Simulation summary

According to HSE06 hybrid DFT, the point defect V_Pd (q = 0) in KPdH in Cmcm (36-atom cell) has a calculated widest gap near the Fermi level of 1.570 eV and a calculated gap between filled and empty levels of 1.570 eV.
At the LAK level, ZrTi2SiO8 in Cmmm shows a calculated widest gap near the Fermi level of 2.359 eV and a calculated gap between filled and empty levels of 2.359 eV.
At the DFT (PBEsol) level, the point defect I_Te (site 2 of 3) in Cd2ZnTe3 in Cc (1 in 18) shows a calculated widest gap near the Fermi level of 0.750 eV and a calculated gap between filled and empty levels of 0.000 eV.
According to r2SCAN+D3(BJ), the point defect V_S (q = 0) (site 4 of 4) in a sheet of Hf3PtS8 (36-atom cell) has a calculated widest gap near the Fermi level of 1.472 eV and a calculated gap between filled and empty levels of 1.472 eV.
In the lab, AgGaSe2 (I-42d) shows a band gap of 1.8 eV. At the HSE06 hybrid DFT level, silver selenogallate in P-4m2 shows a calculated widest gap near the Fermi level of 0.924 eV and a calculated gap between filled and empty levels of 0.924 eV.
According to r2SCAN meta-GGA, the point defect Al_Ni in Ba3NiO4 in R-3c (1 in 4) (remark: doubtful: the run may have ended in a false, metastable or unconverged electronic or spin state) has a calculated widest gap near the Fermi level of 1.056 eV and a calculated gap between filled and empty levels of 0.000 eV.
At the HSE06+D3(BJ) level, Mg2Al2Se5 in P-3m1 shows a calculated widest gap near the Fermi level of 2.215 eV and a calculated gap between filled and empty levels of 2.215 eV.
In the lab, undoped Sr3Ti2O7 (I4/mmm) shows a band gap of 3.44 eV (powder, 295 K, diffuse reflectance). At the HSE06 hybrid DFT level, Se substituting for O (site 1 of 3) in Ruddlesden–Popper Sr3Ti2O7 in I4/mmm (1 in 28) shows a calculated widest gap near the Fermi level of 2.676 eV and a calculated gap between filled and empty levels of 2.676 eV.
At the PBEsol+D3(BJ) level, AgNCO in R-3 shows a calculated widest gap near the Fermi level of 2.863 eV and a calculated gap between filled and empty levels of 2.863 eV.
In experiments on undoped SiO2 (quartz, P3121), the band gap is 9.0 eV (approximate). At the PBEsol+D3(BJ) level, Na substituting for Si in α-quartz SiO2 in P3221 (16.7% Na) (remark: doubtful: the cell's symmetry or starting geometry may have kept it from a lower structure) shows a calculated widest gap near the Fermi level of 4.207 eV and a calculated gap between filled and empty levels of 0.000 eV.
According to HSE06 hybrid DFT, a neutral O vacancy (site 1 of 4) in Cu2NiSiO5 in C2/m (36-atom cell) has a calculated widest gap near the Fermi level of 1.998 eV, a calculated gap between filled and empty levels of 1.998 eV, a net spin moment of the cell of 14 μB and a largest spin moment on one atom of 1.750 μB.
According to HSE06 hybrid DFT, the point defect V_Se (q = 0) (next to 2 Hf and 1 Sn) in a sheet of HfSn2S2Se4 (27-atom cell) has a calculated widest gap near the Fermi level of 1.078 eV and a calculated gap between filled and empty levels of 1.078 eV.
At the HSE06 hybrid DFT level, the point defect K_Pb (q = 0) in KPbP in P63mc (24-atom cell) (remark: doubtful: a hybrid seldom loses a moment, so this one has probably kept a false state from its start) shows a calculated widest gap near the Fermi level of 0.729 eV, a calculated gap between filled and empty levels of 0.000 eV, a net spin moment of the cell of 0.000 μB and a largest spin moment on one atom of 0.000 μB.
At the SCAN0 level, the point defect V_Sn (q = 0) (site 1 of 3) in Pb2Sn3HgS6 in P1 (36-atom cell) (remark: doubtful) shows a calculated widest gap near the Fermi level of 1.347 eV and a calculated gap between filled and empty levels of 1.347 eV.
At the HSEsol level, Li2UMo2O10 in P-1 shows a calculated widest gap near the Fermi level of 4.601 eV and a calculated gap between filled and empty levels of 4.601 eV.
Experiment gives undoped Zn3P2 (P42/nmc) a band gap of 1.5 eV (300 K, direct). According to RS-DDH+SOC, the point defect Sb_P (site 1 of 3) in alpha-trizinc diphosphide in P42/nmc (1 in 16) has a calculated widest gap near the Fermi level of 0.753 eV and a calculated gap between filled and empty levels of 0.753 eV.
When undoped MgSiO3 (enstatite, Pbca) is measured, the band gap is 8.8 eV (300 K, normal-incidence specular reflectance). At the DD-r2SCANH level, Ti substituting for Si in akimotoite (MgSiO3) in R-3 (1 in 14) shows a calculated widest gap near the Fermi level of 7.634 eV and a calculated gap between filled and empty levels of 7.634 eV.
According to evGW@r2SCAN, ordered In0.25Ga0.25Al0.5Sb in Amm2 has a calculated widest gap near the Fermi level of 1.186 eV and a calculated gap between filled and empty levels of 1.186 eV.
In experiments on undoped Cu2ZnSiS4 (orthorhombic, wurtzite-derived, Pmn21), the band gap is 3.25 eV. According to AK13, the point defect Cd_Cu in CZSiS in Pmn21 (1 in 8) has a calculated widest gap near the Fermi level of 1.903 eV and a calculated gap between filled and empty levels of 0.000 eV.
At the HSE06 hybrid DFT level, C substituting for B in Ga2BAs2Sb in Cm (1 in 5) shows a calculated widest gap near the Fermi level of 0.677 eV and a calculated gap between filled and empty levels of 0.000 eV.
According to HSE06 hybrid DFT, the point defect V_F (q = 0) (6-fold site) in Rb4TlF5 in I4 (40-atom cell) has a calculated widest gap near the Fermi level of 3.644 eV, a calculated gap between filled and empty levels of 1.292 eV, a net spin moment of the cell of 1 μB and a largest spin moment on one atom of 0.100 μB.
According to HSE06 hybrid DFT, the point defect S_O (next to 2 Al and 2 Ga) in CuGa3Al2O8 in Imm2 (1 in 16) has a calculated widest gap near the Fermi level of 1.142 eV and a calculated gap between filled and empty levels of 1.142 eV.
At the ωB97X level, the point defect V_F (q = 0) in LiF2H in P63/mmc (32-atom cell) shows a calculated widest gap near the Fermi level of 8.111 eV, a calculated gap between filled and empty levels of 8.111 eV, a net spin moment of the cell of 1 μB and a largest spin moment on one atom of 0.336 μB.
Measurements on undoped LaGaO3 (Pnma) find a band gap of 4.4 eV. According to TASK, the point defect Ir_Ga in rhombohedral perovskite lanthanum gallium oxide (1 in 8) has a calculated widest gap near the Fermi level of 3.428 eV and a calculated gap between filled and empty levels of 3.428 eV.
At the r2SCANh level, a neutral Se interstitial in Mg2Cd4S3Se3 in P3m1 (36-atom cell) shows a calculated widest gap near the Fermi level of 1.350 eV and a calculated gap between filled and empty levels of 1.350 eV.
At the HSE06 hybrid DFT level, the point defect Cd_Cu in Pt2CuS4 in P2/m (1 in 4) shows a calculated widest gap near the Fermi level of 0.883 eV and a calculated gap between filled and empty levels of 0.000 eV.
At the HSE06 hybrid DFT level, the point defect S_Se (site 2 of 3) in Cd3Se2Te in Fdd2 (1 in 8) shows a calculated widest gap near the Fermi level of 1.469 eV and a calculated gap between filled and empty levels of 1.469 eV.
At the r2SCAN meta-GGA level, the point defect V_Br (q = 0) in BaCaBiBr in R-3m (32-atom cell) shows a calculated widest gap near the Fermi level of 1.769 eV and a calculated gap between filled and empty levels of 0.000 eV.
According to HSE06 hybrid DFT, the point defect Ir_Si (site 1 of 3) in HP2-silicon(IV) sulfide in P21/c (1 in 12) has a calculated widest gap near the Fermi level of 1.358 eV, a calculated gap between filled and empty levels of 1.358 eV, a net spin moment of the cell of 1 μB and a largest spin moment on one atom of 0.433 μB.
According to B1WC, Mg3GeSi4N8 in C2 has a calculated widest gap near the Fermi level of 1.284 eV and a calculated gap between filled and empty levels of 0.821 eV.
At the GW (G₀W₀@HSE06) level, strontium tungsten oxide in C2/c shows a calculated widest gap near the Fermi level of 7.091 eV and a calculated gap between filled and empty levels of 7.091 eV.
As measured, undoped HfSiO4 (amorphous) has a band gap of 6.0 eV. According to DFT-LDA, Ir substituting for Hf in HfSiO4 in I41/amd (1 in 8) (remark: doubtful) has a calculated widest gap near the Fermi level of 1.887 eV.